Computed values

1. M'-LuTaO4 (P2/c), no spin: DFT-r2SCAN computed band gap 4.6 eV
2. LiV2Os (Fm-3m): DFT-r2SCAN computed band gap 0.0 eV
3. Zn₄Rb₂As₃H (#164): r2SCAN+D3 computed band gap 0.4 eV
4. barium hexafluoroplumbate(IV) (#12): G0W0 with spin-orbit coupling computed band gap 6.0 eV
5. CrZnF₈ (#148): DFT-HSE06 computed band gap 1.5 eV
6. tin difluoride (#164): DFT-r2SCAN computed band gap 0.0 eV
7. Lu2AgCuTe4 (P-4): DFT-HSE06 computed band gap 1.4 eV
8. Ba4TiSn3O12 (Im-3m): DFT-HSE06 computed band gap 4.1 eV
9. Ti2Ag2In (I4/mmm): DFT-r2SCAN computed band gap 0.0 eV
10. Cu₂CsCl₃ (#63): DFT-HSE06 computed band gap 3.7 eV [experiment: Cu2CsCl3 (Cmcm): optical gap 4.33 eV (film, 90 K, optical absorption)]
11. caustic soda (#57): DFT-HSE06 computed band gap 5.3 eV
12. TlIF (#12): DFT-HSE06 computed band gap 3.1 eV
13. half-Heusler lithium zinc arsenide (#216): DFT-HSE06 computed band gap 1.6 eV [experiment: band gap 1.5 eV (direct)]
14. α-Hg3S2Cl2 (I213): DFT-HSE06 computed band gap 3.1 eV [experiment: band gap 2.56 eV (indirect)]
15. TaSbO₄ (#33), start: r²SCAN: GW (G₀W₀@r2SCAN) computed band gap 4.7 eV [experiment: band gap 3.7 eV (powder, diffuse reflectance)]
16. calcium zirconium hexafluoride (#84): DFT-HSE06 computed band gap 8.8 eV
17. cubic K2TeCl6 (Fm-3m): DFT-HSE06 computed band gap 3.1 eV
18. KPHF₅ (#129): DFT-HSE06 computed band gap 9.1 eV
19. HoO₄I (#29): DFT-HSE06 (remark: 4f levels left out) computed band gap 3.9 eV
20. PbCaSb₂I₄ (#156): r2SCAN+rVV10 computed band gap 0.7 eV
21. BaSrNH (R3m): DD-r2SCANH with spin-orbit coupling computed band gap 2.9 eV
22. Be2AlF7 (R-3): DFT-HSE06 computed band gap 10.5 eV
23. Bi2Te2S (R3m): DFT-HSE06 computed band gap 1.2 eV [experiment: Bi2Te2S (R-3m): band gap 0.22 eV (polycrystal, from the Seebeck coefficient against temperature)]
24. Ta₂BaS₄ (#19): DFT-HSE06 computed band gap 1.0 eV
25. antimony sesquioxide (#40): DFT-r2SCAN computed band gap 3.7 eV [experiment: Sb2O3 (Fd-3m): optical gap 4.0 eV (roughly, for indirect transitions, at an unstated temperature, by optical measurements)]
26. Sr₄H₄I₃Cl (#25): r2SCAN+rVV10 computed band gap 3.8 eV
27. mercury dithiocyanate (#12): TASK computed band gap 3.2 eV
28. SnHfBa₂O₆ (#225): DFT-HSE06 computed band gap 5.8 eV
29. plumbous fluoride (#190): DFT-HSE06 computed band gap 5.2 eV [experiment: PbF2 (cubic, Fm-3m): band gap 5.0 eV]
30. disilver sulfide (#63): DFT-HSE06 computed band gap 1.7 eV [experiment: Ag2S (P21/c): band gap 1.0 eV (300 K)]
31. kesterite-type copper zinc silicon selenide: DFT-HSE06 computed band gap 2.0 eV [experiment: Cu2ZnSiSe4 (wurtz-stannite, Pmn21): band gap 2.15 eV (indirect, E perpendicular to c, extrapolated to 0 K)]
32. BeB₂C₂ (#26): DFT-HSE06 computed band gap 1.0 eV